DFT results

Formula, Symmetry, System, measured, Theory, Remark, Result
Ga4Bi2Se6Te3, -, "freestanding sheet, in the Bi2Sb4Se6Te3 lattice", -, PBE, -, ionization energy 5.62 eV
Hf5S6Se4, Cm, -, -, PBE+D3(BJ), -, d_min(Hf–first shell) 2.529 angstrom; maximum first-shell Hf–neighbour separation r_max 2.674 angstrom
TiMgO3, "C2/m, #12", -, -, PBE, doubtful, average electron effective mass 5.14 m_e
Ga3As2Sb, "F222, #22", atomic ordering with I-4m2 symmetry, -, optB88-vdW, -, computed E_gap 0.00 eV
CrWNb2N2, "P4mm, #99", -, -, r2SCAN, -, computed E_gap 0.00 eV
Co11Rh, "Pmm2, #25", -, -, MACE-MPA-0 (machine-learned potential), -, enthalpy of formation 0.02 eV/atom
In2GaAlP4, I-4, -1% biaxial strain in the (100) plane, -, PBEsol, -, computed smallest valence-to-conduction band gap at the same k-point 1.447 eV
AuInS2, P3m1, -, -, LDA, -, computed E_gap 0.00 eV
ordered PbS0.5Se0.5, "P4/mmm, #123", "+2.4% equibiaxial strain in (110), other strain components zero", -, PBEsol+SOC, -, E_strain 13.81 meV per atom; mean biaxial stress (tension positive) 3.233 GPa
ZrMo3N4, Cmmm, on the lattice of ZrTi3N4, -, HSE03, -, computed E_gap 0.00 eV
B3V3N8, "P-6, #174", -1.5% strain applied along the [1-100] axis, -, PET-MAD-S 1.6 (machine-learned potential), -, E_strain 1.586 meV per atom; uniaxial stress (tension positive) -3.568 GPa
PtHfSi, "F-43m, #216", (110) in-plane biaxial strain of +1%, unstrained PtHfSi (Pnma): volume 15.91 Å³/atom (diffraction), PBE, -, mean atomic volume 19.1 A^3/atom
ordered Ga0.5Al0.5N, "Pmc2_1, #26", -, -, PET-OMat-S (machine-learned potential), -, mean atomic volume 11.2 A^3/atom
thortveitite-type In2Si2O7, -, external pressure of 12 GPa, In2Si2O7 (C2/m) at ambient pressure: highest zone-centre phonon 1175 cm⁻¹ (infrared spectroscopy), PBEsol, without LO-TO splitting, highest Γ-point phonon frequency 1184 cm-1
Mg2CdZnO4, Pm, -0.8% biaxial strain in the (001) plane, -, AM05, -, computed E_gap 1.27 eV
Ta7ZrC8, "P2/m, #10", external pressure of 7.5 GPa, -, r2SCAN, -, maximum first-shell Ta–neighbour separation r_max 2.237 angstrom; volume strain εV -2.187 %